Simulation summary

| Compound | Space group | System | Method | Remark | Result | experimental value |
|---|---|---|---|---|---|---|
| Sc3MnCu2Pb3 | Amm2 | - | PET-OMat-S (machine-learned potential) | - | E$_{f}$ -0.16 eV/atom | - |
| Ga4Al2PSb4As | P1 | - | PBEsol | - | E$_{f}$ -0.17 eV/atom | - |
| vanadium aluminum carbide MAX phase | - | neutral vanadium on the Al site, 32-atom cell, from the pure elements | PBEsol | - | formation energy 1.14 eV | - |
| Y3Sc2AlN6 | C2/m | (010) surface, 14.7 Å film | LDA | - | ionization potential (IP) 3.16 eV | - |
| orthorhombic SrY$_{2}$Te$_{4}$ | Cmcm, #63 | - | HSE12 | - | calculated energy gap 1.35 eV | - |
| tetragonal ordered Mg$_{0.2}$Hg$_{0.8}$S$_{0.2}$Te$_{0.8}$ | I$\bar{4}$m2, #119 | - | PBEsol | without LO-TO splitting | ω$_{max}$(Γ) 266 cm^-1 | - |
| tetragonal Sc$_{2}$SbTe | P4/mmm, #123 | - | r2SCAN | - | E$_{f}$ -1.25 eV/atom | - |
| tetragonal WRuNi$_{2}$ | I4/mmm, #139 | - | MACE-MPA-0 (machine-learned potential) | - | average volume per atom 12.7 Å^3/atom | - |
| trigonal CdZn$_{5}$Te$_{6}$ | P3m1, #156 | neutral Zn monovacancy (site 5 of 5), 36-atom cell, from the pure elements | r²SCAN+SOC | doubtful: it includes the strain energy of another functional's geometry | formation energy 2.39 eV | - |
| monoclinic Pd$_{3}$Au$_{7}$ | C2/m, #12 | - | PBEsol | - | E$_{f}$ -0.09 eV/atom | - |
| tetragonal BaNb$_{5}$O$_{8}$ | P4/m, #83 | neutral Nb interstitial, 28-atom cell, from the pure elements | r2SCAN | - | formation energy 7.69 eV | - |
| PtTeSe$_{4}$ | - | neutral Se monovacancy (next to 2 Pt and 1 Te) in a sheet, 36-atom cell, from the pure elements | r2SCAN | - | formation energy 1.27 eV | - |
| rhombohedral Ir$_{3}$Sn$_{4}$ | R$\bar{3}$m, #166 | (10$\bar{1}$1) facet, 10.7 Å film | r2SCAN | doubtful | near-Fermi-level density of states (DOS, window half-width ≈ 0.2 eV) 0.491 states/eV per atom | - |
| orthorhombic Zr$_{4}$Pd$_{2}$Bi$_{5}$Sb | Fmm2, #42 | - | r2SCAN | - | average volume per atom 24.0 Å^3/atom | - |
| NaICl2 | P63/mmc | - | LDA | doubtful: it includes the strain energy of another functional's geometry | E$_{f}$ -1.19 eV/atom | - |
| tetragonal Cs$_{2}$SnBr$_{4}$I$_{2}$ | I4/mmm, #139 | (100) facet, 11.9 Å film | HSE06 | - | electron affinity 4.80 eV | - |
| orthorhombic Y$_{5}$Ge$_{6}$ | Cmmm, #65 | Ga substitutional on Ge (9-fold site), 16.7% Ga | PBEsol | - | near-Fermi-level density of states (DOS, window half-width ≈ 0.4 eV) 0.502 states/eV per atom | - |
| triclinic Cs$_{6}$Na$_{3}$Ir$_{3}$O$_{2}$Cl$_{16}$ | P$\bar{1}$, #2 | far pair | LC-ωPBE | - | calculated largest gap near E$_{F}$ 8.013 eV; calculated energy gap between occupied and unoccupied states 8.013 eV; total magnetic moment per cell 2 Bohr magnetons; largest local spin magnetic moment μ$_{spin}$ 0.571 Bohr magnetons | - |
| orthorhombic YIn$_{2}$N$_{3}$ | Immm, #71 | - | MN15-L | - | calculated energy gap 0.61 eV | - |
| Zr2Ru2IrRh3 | Fmmm | - | MACE-MPA-0 (machine-learned potential) | - | incompressibility 219 GPa | - |
| monoclinic MgSn$_{3}$O$_{4}$ | C2/m, #12 | 2D form, 2 layers | r2SCAN | - | harmonic mean of the directional hole effective masses 1.072 m_0 | - |
| triclinic VS$_{2}$N$_{3}$Cl$_{2}$ | P$\bar{1}$, #2 | P substitutional on N (next to 1 S and 1 V), 16.7% P | HSE06+D3(BJ) | - | calculated largest gap near E$_{F}$ 1.311 eV; calculated energy gap between occupied and unoccupied states 1.311 eV; total magnetic moment per cell 2 Bohr magnetons | - |
| CoSn2 | I4/mcm | Na substituting for Co, 1 in 8 | PET-OMat-S (machine-learned potential) | - | substitution energy 1.06 eV | - |
| Cr4AgZnTe5Se3 | Cm | - | PET-OMat-S (machine-learned potential) | - | average volume per atom 24.8 Å^3/atom | - |
| monoclinic ordered Cd$_{0.6}$Zn$_{0.4}$S | C2, #5 | (100) facet, 4.5 Å film | LDA | - | calculated energy gap 2.01 eV | - |
| Ga4Se3S | P-6m2 | - | rVV10 | - | E$_{f}$ -0.60 eV/atom | - |
| trigonal Pb$_{2}$SnS$_{2}$Te | P$\bar{3}$m1, #164 | neutral Sn on the Pb site, 24-atom cell, from the pure elements | PBEsol | - | formation energy 0.09 eV | - |
| orthorhombic GaB$_{2}$P$_{3}$ | Imm2, #44 | (100) facet, 10.1 Å film | PBEsol | - | ionization potential (IP) 5.43 eV | - |
| tetragonal ordered Ga$_{0.2}$Al$_{0.8}$Sb | I$\bar{4}$m2, #119 | (100) facet, 6.5 Å film | HSE06 | - | calculated energy gap 0.58 eV | Ga0.2Al0.8Sb (alloy, F-43m): band gap = 1.49 eV (300 K, cast ingot, p-type 8.6e17 to 2.8e18 cm-3, optical) |
| TaMoIr2 | P4/mmm | neutral Ta vacancy, 32-atom cell, from the pure elements | vdW-DF2 | - | formation energy 3.30 eV | - |
| tetragonal gadolinium niobate | I4$_{1}$/a, #88 | (101) facet, 14.2 Å film | HISS | doubtful: the cells may differ in a second way, such as a distortion that only some of them made, so their differences needn't come from the stated change | calculated energy gap 5.88 eV | GdNbO4 (C2/c): optical gap = 4.93 eV (from a fit that allows for excitons, at an unstated temperature, by diffuse reflectance, on a powder) |
| monoclinic HfSi$_{2}$O$_{6}$ | C2/c, #15 | - | SevenNet-0 (machine-learned potential) | - | incompressibility 96 GPa | - |